Computed values

## Zr₂Sn [P6₃/mmc]
MACE-MPA-0 (machine-learned potential) results
arithmetic mean of the Voigt and Reuss shear moduli: 55.65 GPa
E_Hill: 144.7 GPa
elastic stiffness constant C11: 205.1 GPa
elastic stiffness constant C12: 99.93 GPa
elastic stiffness constant C13: 54.46 GPa
elastic stiffness constant C33: 256.9 GPa

## IrCu6 [R-3m]
SevenNet-l3i5 (machine-learned potential) results
arithmetic mean of the Voigt and Reuss shear moduli: 50.26 GPa
E_Hill: 137.3 GPa
elastic stiffness constant C11: 277.5 GPa
elastic stiffness constant C12: 157.7 GPa
elastic stiffness constant C13: 105.5 GPa
elastic stiffness constant C33: 251.1 GPa

## Mn₇Ru [Im3̄m]
r²SCAN results
remark: doubtful
arithmetic mean of the Voigt and Reuss shear moduli: 50.89 GPa
E_Hill: 132.5 GPa
elastic stiffness constant C11: 137.2 GPa
elastic stiffness constant C12: 98.67 GPa
elastic stiffness constant C44: 95.14 GPa
VRH Poisson's ratio: 0.302

## Fe₇Mn₃PdNi₃ [P4mm]
PET-OMat-S (machine-learned potential) results
arithmetic mean of the Voigt and Reuss shear moduli: 98.70 GPa
E_Hill: 243.5 GPa
elastic stiffness constant C11: 333.6 GPa
elastic stiffness constant C12: 22.86 GPa
elastic stiffness constant C13: 107.5 GPa
elastic stiffness constant C33: 228.2 GPa

## LaRu₂Ge [Cmcm]
PET-MAD-S 1.6 (machine-learned potential) results
arithmetic mean of the Voigt and Reuss shear moduli: 40.45 GPa
E_Hill: 109.0 GPa
VRH Poisson's ratio: 0.347
polycrystalline longitudinal elastic wave velocity v_l: 4.468 km/s
v_t (polycrystal): 2.161 km/s
Θ_D (elastic): 267.2 K

## Cs₂PdNiH₆ [P3̄m1]
MACE-MPA-0 (machine-learned potential) results
arithmetic mean of the Voigt and Reuss shear moduli: 11.27 GPa
E_Hill: 30.26 GPa
elastic stiffness constant C11: 44.78 GPa
elastic stiffness constant C12: 22.69 GPa
elastic stiffness constant C13: 8.94 GPa
elastic stiffness constant C33: 137.5 GPa

## FeNiCu2 [I-4m2]
MACE-MPA-0 (machine-learned potential) results
arithmetic mean of the Voigt and Reuss shear moduli: 70.92 GPa
E_Hill: 186.7 GPa
elastic stiffness constant C11: 212.1 GPa
elastic stiffness constant C12: 134.3 GPa
elastic stiffness constant C13: 149.3 GPa
elastic stiffness constant C33: 239.5 GPa

## 1T-SnSe2 [P-3m1]
rVV10 results
arithmetic mean of the Voigt and Reuss shear moduli: 16.53 GPa
E_Hill: 42.82 GPa
VRH Poisson's ratio: 0.295
polycrystalline longitudinal elastic wave velocity v_l: 3.167 km/s
v_t (polycrystal): 1.708 km/s
Θ_D (elastic): 189.2 K
experiment: Debye temperature = 180 K (1T, CdI2-type, powder, calorimetric, low-temperature heat capacity)

## V₂MoO₈ [C2]
MACE-MPA-0 (machine-learned potential) results
arithmetic mean of the Voigt and Reuss shear moduli: 28.06 GPa
E_Hill: 72.17 GPa
highest Gamma-point phonon wavenumber of the calculated cell: 1048 cm^-1
VRH Poisson's ratio: 0.286
polycrystalline longitudinal elastic wave velocity v_l: 5.197 km/s
v_t (polycrystal): 2.846 km/s

## Cu8Si [I4/mmm]
GFN1-xTB (tight binding) results
arithmetic mean of the Voigt and Reuss shear moduli: 21.09 GPa
E_Hill: 58.24 GPa
elastic stiffness constant C11: 108.0 GPa
elastic stiffness constant C12: 62.38 GPa
elastic stiffness constant C13: 72.55 GPa
elastic stiffness constant C33: 100.3 GPa

## CuGaCl4 [I-4]
r²SCAN results
arithmetic mean of the Voigt and Reuss shear moduli: 7.23 GPa
E_Hill: 17.60 GPa
elastic stiffness constant C11: 15.57 GPa
elastic stiffness constant C12: 3.34 GPa
elastic stiffness constant C13: 9.89 GPa

## Ga4SbP3 [P63mc]
PBEsol results
arithmetic mean of the Voigt and Reuss shear moduli: 45.13 GPa
E_Hill: 112.5 GPa
elastic stiffness constant C11: 138.8 GPa
elastic stiffness constant C12: 46.87 GPa
elastic stiffness constant C13: 31.66 GPa